First-principles data

formula; symmetry; system; measured; theory; remark; result
TiPdNi₄; F-43m; +2.4% uniaxial deformation along [001]; -; EAM (force field); -; volume 13 Å³/atom
NaPbRhH₆; F-43m; -; -; BEEF-vdW; -; "Poisson's ratio (Hill average) 0.329; longitudinal speed of sound in a polycrystal 3.277 km/s; transverse speed of sound in a polycrystal 1.653 km/s; elastic Debye temperature 243.4 K"
ZrCo₃; Pm-3m; -; -; DFT-PBEsol; -; net magnetic moment 0.6 μB/atom
Sc₄IrAu₂Zn; R-3m; -; -; BEEF-vdW; -; density of states within about 0.2 eV of the Fermi level 0.747 states/eV per atom
Pt3CuGe6; R-3m; on the lattice of Pt3CuSi6; -; DFT-r2SCAN; -; "mean distance to the nearest neighbour 2.461 Å; mean distance from the Ge site to its first shell of neighbours 2.704 Å"
Sr₂AuCuP₂; P-6m2; -; -; MS0; -; volume 22 Å³/atom
Ba2SrCaP2O; Cmcm; -; -; DFT-PBEsol; -; "hole mass (harmonic mean over directions) 0.248 m_e; energy relative to the Immm order -8.145 meV/atom"
CdS; P3121; -; CdS (F-43m): volume = 24.81 Å³/atom (diffraction); Stillinger-Weber (force field); doubtful; volume 24 Å³/atom
MoCo₅; Cmmm; biaxially strained by -3% in the (100) plane; -; DFT-r2SCAN; doubtful; energy relative to the unstrained cell 18.02 meV/atom
MgFeF6; R-3; -; -; DFT-PBEsol; -; formation energy -2.5 eV/atom
SrMnBi2; I-4m2; at 6 GPa; SrMnBi2 (I4/mmm): ordered moment = 3.75 μB (for Mn, at 10 K, by neutron diffraction, on a single crystal); r2SCAN+rVV10; -; largest spin moment on one atom 4.119 μB
Cd₂SSe; Fddd; -; -; MS0; doubtful: the gap is so narrow that the bands may be crossed or inverted; computed band gap 0.1 eV
Ga₄AlP₅; R3m; biaxially strained by +2.4% in the (0001) plane; -; DFT-HSE06; -; computed band gap 2.1 eV
NaBa₄Ta₃O₁₂; Im-3m; -; -; DFT-HSE06; -; formation energy -3.0 eV/atom
Hf2SnGeO8; Cmmm; -; -; DFT-PBEsol; -; "transverse speed of sound in a polycrystal 3.625 km/s; elastic Debye temperature 532.0 K"
NbAu₆Zn; P4/mmm; -; -; SevenNet-l3i5 (machine-learned potential); -; formation energy 0.0 eV/atom
Sc₅RhCu₄; P4/mmm; -; -; PET-OMAD-S (machine-learned potential); -; bulk modulus 98 GPa
Sc2Rh4SnGe; P4/nmm; -; -; LDA (VWN); -; computed band gap 0.0 eV
BiInSb2Te6; Imm2; -; -; EV93; -; density of states within about 0.2 eV of the Fermi level 0.459 states/eV per atom
La₃Cu; Imm2; -; -; PET-OMat-S (machine-learned potential); -; lowest optical phonon at the zone centre (negative if imaginary) 32.38 cm⁻¹
niobium oxydiiodide; C2/m; -; -; r2SCAN+D3(BJ); -; volume 27 Å³/atom
Ti₆GaSn; Pmm2; -; -; DFT-r2SCAN; -; volume 17 Å³/atom
Ti5V; Amm2; -; -; DFT-PBEsol; -; density of states within about 0.2 eV of the Fermi level 1.266 states/eV per atom
AlSiTe₃; C2/m; -; -; DFT-r2SCAN; doubtful: it includes the strain energy of another functional's geometry; formation energy -0.3 eV/atom
Cu₃Te₂; Cmcm; -; -; DFT-PBEsol; -; formation energy 0.0 eV/atom
Sr₂PdCoSi₂; P-4m2; -; -; DFT-PBEsol; -; net magnetic moment 0.1 μB/atom
CuSiP₂; I-42d; -1.2% uniaxial deformation along [100]; -; SG4; -; "density of states within about 0.2 eV of the Fermi level 0.519 states/eV per atom; energy relative to the unstrained cell -0.290 meV/atom; uniaxial stress, positive in tension 0.328 GPa"
tin(IV) oxide; P4₂/mnm; fixed TiO₂ cell; unstrained SnO2 (rutile, P42/mnm): band gap = 3.5 eV; GW (G0W0@PBEsol); -; computed band gap 5.0 eV
ZnSnBi₂; Pmmn; +2% uniaxial deformation along [001]; -; MGGAC; -; density of states within about 0.2 eV of the Fermi level 0.450 states/eV per atom
La₄SnPTe₂; P2/m; -; -; DFT-PBEsol; without LO-TO splitting; highest zone-center phonon frequency 216 cm-1
Cu₂In₂S₃Te; C2; pressurized to 4 GPa; -; DFT-r2SCAN; -; volume 22 Å³/atom
TlCoCrO₆; P312; -; -; DFT-r2SCAN; -; "density 7.008 g/cm³; lattice constant a 4.898 Å; lattice constant c 4.691 Å; mean distance from the Co site to its 6 nearest neighbours 1.853 Å"